Calculated properties

Bi4GeTe7 in P-3m1 by rev-vdW-DF2 => volume 33 Å³/atom
SnSi3 in P3m1, -0.8% biaxial strain in the (0001) plane by GFN1-xTB (tight binding) => volume 24 Å³/atom
Al5Ni in C2/m, +4.5% isotropic strain within the (001) plane by PET-OMat-S (machine-learned potential) => volume 15 Å³/atom
HfZrN2 in P-3m1, P-3m1 order with 25% unlike pairs by PET-OMat-S (machine-learned potential) => volume 12 Å³/atom
α-OSn in P4/nmm by revPBE+D3(BJ) => volume 18 Å³/atom [experiment: volume 17.48 Å³/atom (diffraction)]
CNNb2 in I4/mmm by r2SCAN => volume 11 Å³/atom
Cd4MgSe5 in I-4m2, +1% strain applied along the [110] axis by PBEsol => volume 28 Å³/atom
FeCoPtNi in Pmmm, +1.2% biaxial strain in the (010) plane by PET-OMat-S (machine-learned potential) => volume 13 Å³/atom